Task: estimate the hybrid DFT (HSE06) result for trigonal MgCdPI (No. 156) (biaxial ε<sub>∥</sub> = -0.5%, (0001) plane).
Answer: computed smallest direct gap 1.171 eV

Q: What does r2SCAN+D4 give for Mg4Zn3O7 (R-3m)?
A: The computed smallest direct gap is 2.690 eV.

Q: What does rev-vdW-DF2 give for trigonal GaGe<sub>2</sub>SbS<sub>5</sub> (No. 156)?
A: The computed smallest direct gap is 0.540 eV.

Q: What does DFT (r2SCAN) give for orthorhombic ZrSi<sub>2</sub>O<sub>6</sub> (No. 21) (biaxial ε<sub>∥</sub> = +1.2%, (001) plane)?
A: The computed smallest direct gap is 5.808 eV.

Q: What does vdW-DF-cx give for orthorhombic W<sub>3</sub>MoS<sub>8</sub> (No. 44)?
A: The computed smallest direct gap is 1.585 eV.
As measured, Mo0.25W0.75S2 (alloy, P63/mmc) has a band gap of 2.27 eV (1 layer, 300 K, scanning tunnelling spectroscopy).

Task: estimate the DFT (r2SCAN) result for alpha-NaOH (biaxial ε<sub>∥</sub> = +1.5%, (001) plane).
Answer: computed smallest direct gap 3.581 eV

Q: What does DFT-PBEsol give for 4H-SiC (initial symmetry P63mc, configuration 1)?
A: The computed smallest direct gap is 3.235 eV.
Experimentally, SiC (3C, F-43m) has a smallest direct gap of 6.0 eV (298 K).

Q: What does HSE03 give for rhombohedral GeSi<sub>2</sub>N<sub>4</sub> (No. 160)?
A: The computed smallest direct gap is 3.638 eV.

Q: What does HSEsol give for villiaumite (NaF)?
A: The computed smallest direct gap is 8.567 eV.
In experiments on it, the band gap is 11.6 eV (NaCl structure).

Q: What does B3LYP give for orthorhombic NaLiC<sub>2</sub> (No. 44) (biaxial ε<sub>∥</sub> = +2%, (010) plane)?
A: The computed smallest direct gap is 5.309 eV.

Task: estimate the r2SCAN0 result for tetragonal Ga<sub>3</sub>PAs<sub>2</sub> (No. 119) (in the Al<sub>3</sub>PAs<sub>2</sub> lattice).
Answer: computed smallest direct gap 2.345 eV

Q: What does MS2 give for tetragonal PbSnO<sub>3</sub> (No. 99) (4 GPa)?
A: The computed smallest direct gap is 3.063 eV.
Experiment gives PbSnO3 (Fd-3m) at ambient pressure a band gap of 2.8 eV (powder, UV-vis diffuse reflectance).

Q: What does DFT (r2SCAN) give for trigonal LaLuO<sub>3</sub> (No. 156)?
A: The computed smallest direct gap is 4.847 eV.
Experimentally, LaLuO3 (perovskite, Pnma) has an optical gap of 5.6 eV.

Q: What does PBE0@PBE give for trigonal CdHgS<sub>2</sub> (No. 156)?
A: The computed smallest direct gap is 1.863 eV.

Task: estimate the HSE06@PBE result for monoclinic SbAlP<sub>2</sub> (No. 8).
Answer: computed smallest direct gap 1.140 eV

Task: estimate the LDA (VWN) result for a 2D slab of Ge<sub>2</sub>SeTe.
Answer: computed smallest direct gap 0.660 eV

Task: estimate the DFT (r2SCAN) result for rhombohedral InAlPSb (No. 160) (biaxial ε<sub>∥</sub> = +2%, (0001) plane).
Answer: computed smallest direct gap 0.367 eV

Task: estimate the PBE+D3 result for rock-salt MgO (3 GPa).
Answer: computed smallest direct gap 4.895 eV
Experiment gives MgO (rock-salt, Fm-3m) at ambient pressure a band gap of 7.8 eV (approximate).

Q: What does GW (G0W0@LDA) give for tetragonal perovskite PbTiO<sub>3</sub> (uniaxial [110] strain of +1.5%)?
A: The computed smallest direct gap is 3.508 eV.

Task: estimate the HSE06@PBE result for rhombohedral InAlO<sub>3</sub> (No. 167) (in the YAlO<sub>3</sub> lattice).
Answer: computed smallest direct gap 3.472 eV

Task: estimate the HSE06@PBE result for a sheet of In2Se3.
Answer: computed smallest direct gap 1.233 eV

Task: estimate the GW (G0W0@PBE) result for rhombohedral MgSiN<sub>2</sub> (No. 160).
Answer: computed smallest direct gap 3.009 eV
In the lab, MgSiN2 (Pna21) shows a smallest direct gap of 6.35 eV (film, optical transmittance).

Q: What does HSEsol give for Al2AgCuCl8 (P-4)?
A: The computed smallest direct gap is 4.323 eV.

Q: What does DFT-PBE give for tetragonal LaYAl<sub>2</sub>O<sub>6</sub> (No. 123) (7.5 GPa)?
A: The computed smallest direct gap is 3.556 eV.